DFT results

Within r²SCAN, rutile zinc(II) fluoride [P4$_{2}$/mnm] is found to have a mean electronic dielectric constant ε$_{∞}$ of 2.417, a static refractive index n(0) averaged over directions of 1.555 and a birefringence (n$_{e}$ − n$_{o}$) of 0.032. When it is measured, the refractive index is 1.497 (rutile, single crystal).
EuTiO3 [I4/mcm] was studied in GGA-PBEsol, where its lattice parameter a equals 5.429 Å and its unit-cell parameter c equals 7.849 Å. Experimentally, EuTiO3 (I4/mcm) has a = 5.519, c = 7.816 Å (tetragonal perovskite, 100 K, high-resolution powder x-ray diffraction).
Within GGA-PBE, AlGa$_{2}$N$_{3}$(100) [Imm2] (7.9 Å film) is found to have an electron affinity χ of 3.74 eV.
A sheet of Hf$_{3}$S$_{4}$Se$_{2}$ [C2/m] (1 layer) was studied in PET-OMAD-S+D3(BJ) (machine-learned potential), where its cleavage energy equals 0.66 J m-2.
Within GGA-PBEsol, cobalt metastannate [R$\bar{3}$] is found to have a density of 6.691 g cm⁻³, an average nearest-neighbor distance of 2.040 Å, a lattice parameter a of 5.252 Å, a unit-cell parameter c of 14.06 Å and an average nearest-neighbor distance around Sn (CN = 6) of 2.092 Å.
Within GGA-PBEsol, the (11-20) surface of TiWC [P3m1] (7.5 Å film) is found to have a N(E) within ~0.2 eV of E$_{F}$ of 0.812 states/eV per atom.
ordered Hf$_{0.5}$Zr$_{0.5}$Si(010) [P2$_{1}$/m] (5.7 Å film) was studied in GGA-PBE, where its surface energy γ equals 1.79 J m-2.
A (001) film of indium metal (about 7 Å thick) was studied in GGA-PBE, where its calculated band gap E$_{g}$ equals 0.00 eV.
Within SevenNet-l3i5 (machine-learned potential), K2AgNbS4 [Fddd] is found to have a ΔE$_{f}$ of -1.02 eV per atom.
Ru substituting for Ta (site 1 of 2) in TaNbC2 [P-6m2] (1 in 9) was studied in MACE-MPA-0 (machine-learned potential), where its ΔE$_{sub}$ equals 2.69 eV.
Si$_{3}$Ge$_{2}$Sn(11$\bar{2}$0) [P3m1] (8.0 Å film, hydrogen-capped) was studied in DFT-LDA, where its ionization energy equals 4.64 eV.
A neutral Hf monovacancy in ordered Hf$_{0.5}$Zr$_{0.5}$Ge$_{0.5}$Si$_{0.5}$O$_{4}$ [I$\bar{4}$] (48-atom cell, from the pure elements) was studied in GGA-PBEsol, where its formation energy E$_{f}$ equals 17.73 eV.
Bi$_{15}$Sb [R3m] was studied in r²SCAN (remark: doubtful), where its N(E) within ~0.4 eV of E$_{F}$ equals 0.131 states/eV per atom.
Within GGA-PBE, alpha-quartz germanium(IV) oxide(0001) (7.7 Å film) is found to have an ionization energy of 8.21 eV.
MgHf$_{2}$O$_{5}$(001) [Cmcm] (10.5 Å film) was studied in r²SCAN, where its electron affinity χ equals 1.54 eV.
Within DFT-LDA, a sheet of rhombohedral tungsten(IV) sulfide (3 layers) is found to have a calculated band gap E$_{g}$ of 1.07 eV. As measured, WS2 (R3m) has a band gap of 2.56 eV (film, 1 layer, UPS and inverse photoemission).
Cd substituting for In in zinc-blende InSb [F-43m] (1 in 16) was studied in GGA-PBE, where its lattice parameter a equals 6.627 Å, its mean dopant–neighbour distance over the 4 closest atoms equals 2.837 Å and its atomic volume change ΔΩ/Ω$_{0}$ equals -0.395 %.
A Bi-on-Se substitution (site 3 of 3) in a sheet of ordered Sb$_{2}$Se$_{1.5}$Te$_{1.5}$ (1 in 6) was studied in SCAN (remark: doubtful: it includes the strain energy of another functional's geometry), where its ΔE$_{sub}$ equals 1.30 eV.
Y$_{2}$BiO$_{2}$(101) [I4/mmm] (7.4 Å film) was studied in DFT-LDA, where its N(E) within ~0.2 eV of E$_{F}$ equals 0.231 states/eV per atom.
Neutral antisite Ta on the Al sublattice in aluminum orthotantalate [C2/m] (36-atom cell, from the pure elements) was studied in GGA-PBEsol, where its formation energy E$_{f}$ equals 3.09 eV.
Within revPBE, YLuO$_{3}$(11$\bar{2}$0) [P3m1] (5.4 Å film) (remark: doubtful: it includes the strain energy of another functional's geometry) is found to have a surface energy γ of 1.39 J m-2.
NiIn$_{2}$ [I4/mcm] was studied in GGA-PBEsol, where its lattice parameter a equals 6.332 Å, its unit-cell parameter c equals 5.397 Å, its density equals 8.850 g cm⁻³, its average nearest-neighbor distance equals 2.700 Å and its shortest nearest-neighbor distance equals 2.698 Å.
A sheet of CdCl2-type CoCl2 [R-3m] (3 layers) was studied in HSE, where its calculated band gap E$_{g}$ equals 3.62 eV. Experimentally, CoCl2 (R-3m) has a band gap of 3.9 eV (film, 1 layer, scanning tunnelling spectroscopy at low temperature).
Within PET-MAD-S 1.6 (machine-learned potential), ordered Al$_{0.25}$In$_{0.75}$P$_{0.5}$Sb$_{0.5}$ [Fmm2] is found to have a speed of sound (longitudinal, polycrystalline) of 4.292 km s⁻¹, a transverse sound velocity v$_{t}$ of the polycrystalline aggregate of 2.325 km s⁻¹ and a θ$_{D}$ from elastic constants of 252.6 K.
BaSrHf2O6 [Imm2] was studied in GGA-PBEsol, where its ΔE$_{f}$ equals -3.51 eV per atom.
Within PW91, a neutral Br interstitial in K3Cl2Br [P-6m2] (24-atom cell, from the pure elements) (remark: doubtful: it includes the strain energy of another functional's geometry) is found to have a formation energy E$_{f}$ of 0.91 eV.
Within PET-OMAD-S (machine-learned potential), PbSnSe$_{2}$(11$\bar{2}$0) [R$\bar{3}$m] (8.7 Å film) is found to have a surface energy γ of 0.31 J m-2.
LiB2C4 [Amm2] was studied in PET-OMAD-S (machine-learned potential), where its average volume per atom equals 9.5 A^3/atom.
Within GGA-PBE, a neutral W vacancy (6-fold site) in HfNbW2C3 [R3m] (28-atom cell) is found to have a N(E) within ~0.4 eV of E$_{F}$ of 0.420 states/eV per atom.
Within SevenNet-0 (machine-learned potential), HfZrTi2O8 [Pmmm] is found to have a ΔE$_{f}$ of -3.21 eV per atom.
A sheet of zinc thioindate was studied in PBE+D3, where its calculated energy of the lowest unoccupied state relative to the highest occupied state equals 0.000 eV.
A sheet of WSSe was studied in HSE06@PBE (remark: doubtful), where its ionization energy equals 5.33 eV.